Simulation summary

With PBEsol, we obtain for Cu2ZnSnSe4 [I-42m] a volume of 22.6 Å³ per atom. In the lab, Cu2ZnSnSe4 (I-42m) shows a volume of 22.93 Å³/atom (diffraction). Calculations on B33 ZrNi [Cmcm] with LAK yield a volume of 17.4 Å³ per atom. Measurements on ZrNi (Cmcm) find a volume of 16.65 Å³/atom (diffraction). With LDA, we obtain for KAg$_{11}$V$_{4}$O$_{16}$ [Pbca, No. 61] a volume of 13.2 Å³ per atom. Calculations on Ba2CoWO6 [Fm-3m] with r²SCAN+D3 yield a volume of 13.2 Å³ per atom. When it is measured, the volume is 13.33 Å³/atom (diffraction).